Calculated properties

Ca2Ga2O5 (Ima2), point defect Mn_Ca, 1 in 8 by r2SCAN → substitutional energy 3.36 eV
HfPt4S4Se6 (Cm) by optB88-vdW → me* 0.46 mₑ
HfLi4Hg (C2/m) by AM05 → DOS near EF (about ±0.4 eV) 0.565 states/eV per atom
Mg3Y3PtSi2 (P-62m), neutral Si interstitial, 27-atom cell by HSE06 → DOS near EF (about ±0.4 eV) 0.285 states/eV per atom
Hf2Ga5 (P4/mbm), (100) surface, 9.3 Å film by LDA (remark: doubtful: it includes the strain energy of another functional's geometry) → surface formation energy 1.73 J/m^2
Cu3Zn (Pm-3m), (111) surface, 4.2 Å film by MVS (remark: doubtful) → electron work function 4.54 eV
gersdorffite-Pca21 (NiAsS), (100)-oriented surface, 8.4 Å film by PBEsol+DMFT → max. long-lived d moment (PM state) 0.271 μ_B, instantaneous d-shell moment (maximum over sites) 1.066 μ_B, quasiparticle mass renormalisation 1.381
zircon-type ScVO4 (I41/amd), P substituting for V, 1 in 6 by M08-HX → computed widest band gap in the vicinity of the Fermi level 7.801 eV, computed E_gap (HOMO-LUMO) 7.801 eV [experimental value: undoped ScVO4 (I41/amd): optical gap = 3.49 eV (77 K, lowest band of the luminescence excitation spectrum)]
Ga2SiTe (I-42d) by r2SCAN → reciprocal of the direction-averaged inverse hole effective mass 0.166 mₑ, Hill-averaged shear modulus GH 35.57 GPa, isotropic Young's modulus in the Voigt–Reuss–Hill (VRH) scheme 88.38 GPa, elastic stiffness coefficient c11 90.71 GPa, elastic stiffness coefficient c12 40.48 GPa, elastic stiffness coefficient c13 40.00 GPa
CsAgRuBrCl5 (P1) by HSE06 (remark: doubtful: it includes the strain energy of another functional's geometry) → ΔH_mix relative to CsAgRuCl6 (P312) and CsAgRuBr6 (P312) -35.60 meV per atom
LaIr2B2C (I4/mmm), (100) surface, 5.8 Å film by r²SCAN+SOC → computed VBM–CBM gap 0.00 eV
ZrIrP (Pnma) by PBEsol → DOS near EF (about ±0.4 eV) 0.248 states/eV per atom
La5YAs6(010) slab (C2/m), 6.4 Å film by LDA → computed VBM–CBM gap 0.00 eV
Sc3Ir2CoSn3 (P-62m), Nb substituting for Sc, 1 in 9 by r²SCAN+rVV10 → near-EF spin polarization -18.39 %
Pt5Cu(110) slab (P4/mmm), 3.9 Å film by vdW-DF3-opt2 (remark: doubtful) → DOS near EF (about ±0.2 eV) 1.568 states/eV per atom
TaIrO4 (C2/m) by PBEsol → formation energy per atom -1.81 eV/atom